Calculated properties

GeSb2Te4, freestanding sheet, +2% biaxial strain in its plane; hybrid DFT (HSE06); calculated band-gap energy 0.41 eV
In3AsSb2 (space group I-4m2, No. 119); DFT (PBE); cell volume per atom 33.9 Å3/atom
Pb2TeS (space group R-3m); DFT (r2SCAN); calculated band-gap energy 0.89 eV
LiAlO2 (space group R-3m, No. 166); rigid-ion Morse (force field); cell volume per atom 9.9 Å3/atom [experiment: LiAlO2 (P41212): volume 10.52 Å³/atom (diffraction)]
Ni3S4 (space group Fd-3m); DFT (PBEsol); cell volume per atom 14.4 Å3/atom [experiment: volume 16.05 Å³/atom (diffraction)]
Sb2Te3, sheet; hybrid DFT (HSE06); calculated band-gap energy 1.02 eV
NaPF4 (space group Cmcm, No. 63), on the lattice of NaBF4; DFT (PBEsol); nearest-neighbor distance averaged over all atoms 1.673 Å; P-site bond length averaged over the 4 nearest neighbours 1.635 Å
ZrSn3S8, freestanding sheet; DFT (r2SCAN); cell length a 3.670 Å; b-axis lattice constant 12.79 Å; nearest-neighbor distance averaged over all atoms 2.567 Å; thickness d from the bottommost to the topmost atom 2.978 Å
ZrTiSi2 (space group Cmmm); LDA (VWN); density of states N(E) averaged over approximately EF ± 0.2 eV 0.558 states/eV per atom
LuScSi2O7 (space group C2, No. 5), -0.8% biaxial strain in the (010) plane; DFT (PBE); CBM effective mass 2.42 m_0
ZrGeO4 (space group Cmmm, No. 65), on the lattice of ZrSiO4; DFT (PBE); CBM effective mass 0.43 m_0
Sb2AlAs3 (space group P3m1, No. 156); SevenNet-l3i5 (machine-learned potential); cell volume per atom 32.3 Å3/atom
Fe2OF3 (space group Cmcm, No. 63); DFT (PBEsol) (remark: not the ground state); largest local spin magnetic moment μ_spin 3.839 μB
TiSi2O6 (space group C2, No. 5), +2% biaxial strain in the (100) plane; DFT (r2SCAN) (remark: doubtful); CBM effective mass 5.41 m_0
Ta2O5 (space group Pmm2, No. 25), -1% biaxial strain in the (001) plane; DFT (PBE); CBM effective mass 0.58 m_0
CdHgSSe (space group P3m1, No. 156); PET-MAD-S 1.6+D3(BJ) (machine-learned potential); isotropic shear modulus μ (Hill approximation) 14.55 GPa; VRH-averaged elastic modulus E 40.03 GPa; c11 74.25 GPa; c12 45.34 GPa; c13 40.00 GPa; c33 83.83 GPa
GaSc2B3Sb6 (space group P3m1, No. 156); PET-MAD-S 1.6 (machine-learned potential) (remark: without LO-TO splitting); highest Γ-point phonon frequency 566 1/cm
MnCuZnAl (space group P4mm), at 8 GPa; DFT (PBE); cell volume per atom 12.5 Å3/atom
SrC2N2O2 (space group C2/c, No. 15); SevenNet-l3i5 (machine-learned potential); formation enthalpy -1.18 eV atom⁻¹
tetragonal PdO; PET-OMat-S (machine-learned potential); isotropic shear modulus μ (Hill approximation) 39.86 GPa; VRH-averaged elastic modulus E 110.3 GPa; c11 212.9 GPa; c12 90.61 GPa; c13 140.3 GPa; c33 309.9 GPa
PtPdSe2S2, freestanding sheet, +0.5% uniaxial strain along a shortest lattice vector; DFT (r2SCAN) (remark: doubtful); E_vac − E_VBM 5.92 eV
Te (space group Pm-3m), +1.5% biaxial strain in the (110) plane, other dimensions held; MS2; density of states N(E) averaged over approximately EF ± 0.2 eV 0.575 states/eV per atom; strain energy 5.100 meV atom⁻¹; average in-plane stress (tensile positive) 1.837 GPa
HFeSe2 (space group Cmcm, No. 63); DFT (PBEsol); density of states N(E) averaged over approximately EF ± 0.2 eV 0.718 states/eV per atom; spin polarisation in the vicinity of the Fermi level -20.26 %; largest local spin magnetic moment μ_spin 0.543 μB
Sc3CoC4 (space group Immm); DFT (PBEsol); density of states N(E) averaged over approximately EF ± 0.2 eV 0.378 states/eV per atom
BiSbTe3 (space group P3m1, No. 156), +3% uniaxial strain along [11-20]; rev-vdW-DF2; strain energy 4.216 meV atom⁻¹; uniaxial stress (tension positive) 1.302 GPa
CuAl (space group R-3m, No. 166); SevenNet-0 (machine-learned potential); bulk modulus K 109 GPa
LiAu2 (space group P-3m1, No. 164); DFT (PBEsol); Debye temperature ΘD from the average sound velocity 191.0 K
ZrAlMo4N6 (space group P-3m1); SevenNet-0 (machine-learned potential); isotropic shear modulus μ (Hill approximation) 99.19 GPa; VRH-averaged elastic modulus E 271.3 GPa; c11 442.5 GPa; c12 252.6 GPa; c13 269.5 GPa; c33 674.3 GPa
NbPBr (space group P-6m2, No. 187); rev-vdW-DF2 (remark: doubtful); density of states N(E) averaged over approximately EF ± 0.2 eV 0.409 states/eV per atom
SrSnTi2O6 (space group P4/mmm, No. 123), at 8 GPa; CHGNet 0.3.0 (machine-learned potential); cell volume per atom 11.7 Å3/atom
CsCl-type ZnAg; DFT (PBE); density of states N(E) averaged over approximately EF ± 0.2 eV 0.250 states/eV per atom; mean carrier speed at the Fermi energy 14.02 10⁵ m/s; isotropic shear modulus μ (Hill approximation) 22.91 GPa; VRH-averaged elastic modulus E 63.49 GPa; c11 99.09 GPa; c12 89.19 GPa [experiment: C11 101.9 GPa (ultrasonic pulse-echo data of Matsuo 1980)]
Sb2GaAs3 (space group I-4m2, No. 119), on the lattice of In2GaAs3; DFT (PBEsol); density of states N(E) averaged over approximately EF ± 0.2 eV 0.455 states/eV per atom